Compound	Symmetry	Case	Theory	Result	measured
Pd4Ag5	Immm	+3% equibiaxial strain in (100)	r2SCAN	unit-cell edge length a 2.786 Å; unit-cell parameter b 8.792 Å; c-axis lattice parameter 12.26 Å; mass density 10.67 g/cm³; avg. NN distance rNN 2.786 Å; shortest Ag nearest-neighbour distance 2.786 Å	-
ordered In0.5Al0.5Cl3	C2	+1.5% [100] uniaxial strain	HSE06+D3	unit-cell edge length a 6.319 Å; unit-cell parameter b 10.71 Å; c-axis lattice parameter 6.400 Å; mass density 2.878 g/cm³; avg. NN distance rNN 2.354 Å; shortest Al nearest-neighbour distance 2.327 Å	-
ordered Cs1.5Li1.5As	R-3m	-	r2SCAN	unit-cell edge length a 6.537 Å; c-axis lattice parameter 22.15 Å; mass density 3.461 g/cm³; avg. NN distance rNN 2.956 Å	-
ordered BCl0.5Br2.5	Pm	4 GPa	HSE06+D3	unit-cell edge length a 5.977 Å; unit-cell parameter b 6.181 Å; c-axis lattice parameter 6.002 Å; mass density 3.939 g/cm³; avg. NN distance rNN 1.841 Å; shortest B nearest-neighbour distance 1.721 Å	-
Zr2Ti2Cr3N7	R3m	-	PBEsol	unit-cell edge length a 3.045 Å; c-axis lattice parameter 50.40 Å; mass density 6.550 g/cm³; avg. NN distance rNN 2.105 Å	-
fergusonite yttrium niobate	-	-	HSE06	unit-cell edge length a 7.035 Å; unit-cell parameter b 10.97 Å; c-axis lattice parameter 5.066 Å; mass density 5.574 g/cm³; avg. NN distance rNN 1.943 Å; cell angle beta (conventional cell) 131.4 deg	a = 7.645, b = 10.999, c = 5.317 Å (structure refinement by Weitzel & Schröcke, on the paper's own axes), density = 5.57 g/cm³ (β-fergusonite, calculated from cell)
In2ZrSe3	P21/m	-1.2% equibiaxial strain in (010)	r2SCAN+rVV10	unit-cell edge length a 8.055 Å; unit-cell parameter b 3.877 Å; c-axis lattice parameter 10.32 Å; mass density 5.802 g/cm³; avg. NN distance rNN 2.772 Å; shortest In nearest-neighbour distance 2.933 Å	-
ordered Sn0.25Si0.75	Pmmn	-	r2SCAN	unit-cell edge length a 4.029 Å; unit-cell parameter b 8.074 Å; c-axis lattice parameter 5.747 Å; mass density 3.605 g/cm³; avg. NN distance rNN 2.401 Å	-